DFT results

We ran MS-B86bl on CdS in R3m, No. 160 and found that its cell volume per atom is 26.0 Å3/atom. Measurements on CdS (F-43m) find a volume of 24.81 Å³/atom (diffraction).
We ran DFT (PBEsol) on Mo6IrCu in P4/mmm, No. 123 and found that its electronic density of states near the Fermi level (within about 0.2 eV) is 0.771 states/eV per atom, its G_VRH is 96.19 GPa, its Young's modulus (Voigt–Reuss–Hill average) is 258.3 GPa, its C11 is 335.4 GPa, its C12 is 243.3 GPa and its C13 is 242.6 GPa.
We ran DFT (PBEsol) on In2Al2PSb3 in P3m1, No. 156 and found that its enthalpy of formation is -0.11 eV atom⁻¹.
When YCuNiGe2 in I-4m2 is calculated with PET-OMat-S (machine-learned potential), the enthalpy of formation is -0.60 eV atom⁻¹.
We ran HSE06 hybrid DFT on CdMg3O4 in R3m, No. 160 and found that its electron effective mass m* is 0.40 m₀.
When 21R-SiC in R3m, No. 160 (+1.2% uniaxial strain along [1-100]) is calculated with r2SCAN+rVV10, the calculated minimum direct band gap is 3.296 eV. As measured, unstrained SiC (3C, F-43m) has a smallest direct gap of 6.0 eV (298 K).
We ran DFT (PBEsol) on SrCa3S4 in Cmmm and found that its average ε∞ is 5.125 and its long-wavelength index of refraction (isotropic average) is 2.264.
When BaWS4 in I4_1/amd, No. 141 is calculated with PET-MAD-S 1.6 (machine-learned potential) (remark: without LO-TO splitting), the highest phonon wavenumber at q = 0 (without LO–TO splitting) is 493 cm⁻¹.